Ga3P2Sb in P3m1; DFT-PBE; lowest zone-center optical phonon frequency (negative if imaginary) 46.38 cm⁻¹
LiCNS in P63mc; DFT-PBE; calculated E$_g$ (direct) 4.591 eV
Al$_2$Sn in Pnnm; DFT-PBE; mass per unit volume 3.996 g/cm³; average nearest-neighbor distance 2.709 Å; cell parameter a 6.333 Å; cell length b 7.580 Å; length of lattice vector c 2.989 Å; ⟨d$_{NN}$⟩ (Al site, 6-fold coordination) 2.910 Å
Sn2CSi5 in Pm; DFT-PBE; mass per unit volume 3.905 g/cm³; average nearest-neighbor distance 2.225 Å; cell parameter a 5.561 Å; cell length b 3.821 Å; length of lattice vector c 7.803 Å; conventional unit cell angle β 90.09 degrees
silver monochloride in P6$_3$mc; DFT-PBEsol; calculated E$_g$ (direct) 1.050 eV; vs experiment: AgCl (Fm-3m): smallest direct gap = 5.15 eV
PtPdGe2 in Pmn21, -1% uniaxial strain along [100]; AM05; DOS near E$_F$ (about ±0.2 eV) 0.273 states/eV per atom
SnGe$_3$Te$_4$ in Cm, under biaxial strain of -1% in the (001) plane; DFT (LDA); calculated E$_g$ (direct) 0.604 eV
Ti$_2$NaCSb in P4/mmm; rSCAN; calculated band gap 0.0 eV
TaTi$_3$HfN$_5$ in R3m; SevenNet-l3i5 (machine-learned potential); single-crystal elastic constant C44 131.3 GPa
AlSc$_3$Zn$_2$O$_8$ in R-3m; DFT-PBEsol; hole effective mass (harmonic mean over directions) 0.932 m0
Ge4S3Se in R-3m; DFT-PBEsol; average volume per atom 20 Å³/atom
GeSi3O8 in C2/m, +2% biaxial strain in the (010) plane, other dimensions held; HSE06@PBE; calculated E$_g$ (direct) 5.609 eV
rhombohedral trinickel disulphide, under biaxial strain of +3.6% in the (11-20) plane; DFT-PBE; DOS near E$_F$ (about ±0.2 eV) 0.478 states/eV per atom; strain energy E$_s$ 19.11 meV atom⁻¹; mean biaxial stress (tension positive) 6.020 GPa
Al$_3$Sc$_2$YN$_6$ in C2/m, under biaxial strain of -2% in the (001) plane; PET-OMAD-S (machine-learned potential); average volume per atom 10 Å³/atom
SnCu$_3$ in P6$_3$/mmc; DFT (LDA) (remark: doubtful); DOS near E$_F$ (about ±0.2 eV) 0.280 states/eV per atom
PtNbTe$_4$ in C2/m; PBE+D3(BJ); heat of formation -0.2 eV per atom
TiSTe, sheet, uniaxial ΔL/L$_0$ = -1.5% along the in-plane direction orthogonal to a shortest lattice vector; DFT-PBEsol; DOS near E$_F$ (about ±0.2 eV) 0.331 states/eV per atom; strain energy E$_s$ 1.905 meV atom⁻¹; uniaxial stress as force per unit width (positive for tension) -0.918 N/m
Pt in Fm-3m; DFT-PBEsol; average volume per atom 15 Å³/atom; vs experiment: volume = 15.08 Å³/atom (diffraction)
Ni$_5$Pd$_2$ in C2/m, NSP calculation; DFT-PBEsol; average volume per atom 12 Å³/atom
CuZr in Cm, +2% biaxial strain in the (100) plane; DFT (LDA); DOS near E$_F$ (about ±0.2 eV) 1.049 states/eV per atom
Hg$_3$SeTe$_2$ in C222; DFT-PBEsol; DOS near E$_F$ (about ±0.2 eV) 0.037 states/eV per atom
IrPtCuAl3 in Pmmm; PET-OMAD-S (machine-learned potential); lowest zone-center optical phonon frequency (negative if imaginary) -63.21 cm⁻¹
CrKRbF$_6$ in P6$_3$mc; PBE+U; magnetic moment 0.2 μ_B/atom
AuTi$_2$ in I4/mmm, at 1.5 GPa; DFT-PBE; average volume per atom 17 Å³/atom
V$_2$Sb$_2$Ga$_2$O$_9$ in Pbam; PBE+U; magnetic moment 0.0 μ_B/atom
carborundum in Cm; PET-MAD-S 1.6 (machine-learned potential); average volume per atom 11 Å³/atom; vs experiment: SiC (24-layer polytype, R3m): volume = 10.37 Å³/atom (diffraction)
MgCu2SnTe4 in I-4, -1.5% uniaxial strain along [001], other dimensions held; BLYP (remark: doubtful: so small a gap may close between the k-points); calculated band gap 0.0 eV
Al$_2$LuLaO$_6$ in R32, under biaxial strain of -1.2% in the (0001) plane; RPBE; calculated E$_g$ (direct) 5.112 eV
PbTaSe$_2$ in P-6m2, -1% [11-20] uniaxial strain; DFT (LDA); cell parameter a 3.397 Å; length of lattice vector c 9.299 Å; mass per unit volume 9.822 g/cm³; average nearest-neighbor distance 2.669 Å; shortest Ta–X distance (X in the first shell) 2.561 Å; longest Ta–X distance (X = first-shell neighbor) 2.569 Å; vs experiment: unstrained PbTaSe2 (P-6m2): a = 3.447, c = 9.353 Å (295 K, powder X-ray diffraction)
CrMoLi$_4$O$_8$ in Amm2, -0.8% [010] uniaxial strain; DFT-PBEsol (remark: doubtful); effective mass of electrons 5.33 m0
Zr$_2$HfO$_6$ in P-3m1; DFT-PBEsol; cell parameter a 3.572 Å; length of lattice vector c 8.750 Å; mass per unit volume 7.848 g/cm³; average nearest-neighbor distance 2.180 Å
Ba2NbSnSe6 in P4/mmm; DFT-PBEsol; mass per unit volume 5.681 g/cm³; average nearest-neighbor distance 2.768 Å; cell parameter a 5.175 Å; length of lattice vector c 10.48 Å; ⟨d$_{NN}$⟩ (Nb site, 6-fold coordination) 2.561 Å